Computed values

HSE06@PBE run on YAlPAs in R3m, on the lattice of InAlPAs finished: computed smallest direct gap = 2.564 eV
rev-vdW-DF2 run on Nb2W2S7Se in P3m1, +1.5% uniaxial strain along [1-100] (remark: doubtful) finished: DOS within ~0.4 eV of EF = 0.364 states/eV per atom
PBE+D3(BJ) run on TaMoS3Se in P3m1, +2% biaxial strain in the (0001) plane finished: unit-cell edge length a = 3.322 Å, length of lattice vector c = 12.12 Å, density = 6.479 g/cm³, mean nearest-neighbor separation = 2.471 Å, smallest first-neighbour distance of molybdenum = 2.441 Å, largest Mo–ligand distance in the first coordination shell = 2.441 Å
MACE-MPA-0+D3(BJ) (machine-learned potential) run on ordered GaTe0.5Se0.5 in P3m1, +1.6% biaxial strain in the (0001) plane finished: E_strained − E_unstrained = 3.488 meV/atom, half-trace of the in-plane stress tensor (compression negative) = 1.275 GPa
rSCAN run on Zr2SnPtS8, freestanding sheet finished: ionization potential (IP) = 6.78 eV
r²SCAN+D4 run on Mg3Al2O6 in R3m, +0.8% biaxial strain in the (0001) plane finished: conduction-band effective mass = 0.36 m₀
DFT-PBEsol run on hexagonal close-packed Ru, at 6 GPa finished: volume per atom = 13.1 Å³ per atom; vs experimental value: Ru (P63/mmc) at ambient pressure: volume 13.55 Å³/atom (diffraction)
WC run on HFeS2 in Pnnm finished: volume per atom = 11.6 Å³ per atom
DFT (LDA) run on HfTi3AlN3 in P-3m1, +3.6% uniaxial strain along [0001], other dimensions held finished: mean nearest-neighbor separation = 2.205 Å, smallest first-neighbour distance of titanium = 2.063 Å, largest Ti–ligand distance in the first coordination shell = 2.139 Å
PET-MAD-S 1.6 (machine-learned potential) run on Sc5N4P in I4/m finished: volume per atom = 12.7 Å³ per atom
DFT-PBEsol run on HgMn2SeTe2 in P3m1 (remark: not the ground state) finished: formation energy per atom = -0.04 eV atom⁻¹
DFT-r2SCAN run on anhydrite II (CaSO4), -1.6% uniaxial strain along [100] finished: unit-cell edge length a = 6.886 Å, b-axis length = 6.233 Å, length of lattice vector c = 7.011 Å, density = 3.005 g/cm³, mean nearest-neighbor separation = 1.620 Å, smallest first-neighbour distance of sulfur = 1.474 Å; vs experimental value: CaSO4 (Cmcm): a = 6.993, b = 6.242, c = 7.001 Å (diffraction, on the paper's own axes); unstrained CaSO4 (anhydrite II, Cmcm): density 2.95 g/cm³
DFT-PBE run on Mo4Se7S, sheet, +2% biaxial strain in its plane finished: conduction-band effective mass = 0.48 m₀
GW (G₀W₀@PBE) run on B2NP in R3m, +2% biaxial strain in the (0001) plane finished: computed smallest direct gap = 2.388 eV
DFT-r2SCAN run on NaCuGa2O4 in P-6m2 (remark: doubtful: it includes the strain energy of another functional's geometry) finished: formation energy per atom = -1.64 eV atom⁻¹
DFT-r2SCAN run on Al2NP in P3m1, +2% biaxial strain in the (0001) plane finished: E_strained − E_unstrained = 8.869 meV/atom, half-trace of the in-plane stress tensor (compression negative) = 4.720 GPa
DFT-r2SCAN run on Li3Ni2NbO6 in C2/m finished: max. atomic spin moment ms = 1.650 μB
DFT-PBEsol run on Ba2HfZrO6 in P4/mmm finished: formation energy per atom = -3.44 eV atom⁻¹
HSE06@PBE run on HfSn3S8 in P2/m, +0.5% biaxial strain in the (001) plane finished: computed bandgap energy = 0.90 eV
DFT-PBE run on HfSnSi2O8 in I-4m2, +3% biaxial strain in the (110) plane finished: half-trace of the in-plane stress tensor (compression negative) = 8.533 GPa
MS2 run on CaSnO3 in R-3, +0.5% uniaxial strain along [0001] finished: computed bandgap energy = 3.39 eV; vs experimental value: unstrained CaSnO3 (R-3): band gap 4.4 eV (powder, optical absorption)
DFT-r2SCAN run on Cs4F2ICl in P4/mbm (remark: doubtful: it includes the strain energy of another functional's geometry) finished: energy per atom referenced to the P4/m atomic arrangement = 8.964 meV/atom
PBE+D4 run on ordered In0.5Al0.5Sb in P-4m2, +0.8% uniaxial strain along [001] finished: computed smallest direct gap = 0.499 eV
PET-OMat-S (machine-learned potential) run on Y3Sc3InN7 in R3m (remark: without LO-TO splitting) finished: top zone-centre optical mode = 594 1/cm